Calculated properties

double perovskite Ba2ScTaO6; DD-r2SCANH; calculated E_gap 5.3 eV [lab value: band gap = 4.66 eV (powder, diffuse reflectance)]
tetragonal Sc-Ru-Pd compound Sc5RuPd4 in P4/mmm; r²SCAN; a 3.261 Å; length of lattice vector c 16.47 Å; density 7.123 g/cm^3; ⟨d_NN⟩ 2.816 Å
triclinic indium aluminum gallium selenide In2AlGaSe4 in P1; TM; electron effective mass 0.18 m_e
hexagonal Co-In-Ni compound Co4InNi in P-6m2; PBEsol; density 9.295 g/cm^3; ⟨d_NN⟩ 2.441 Å; a 2.645 Å; length of lattice vector c 12.06 Å; avg. NN distance at the In site (12 neighbors) 2.696 Å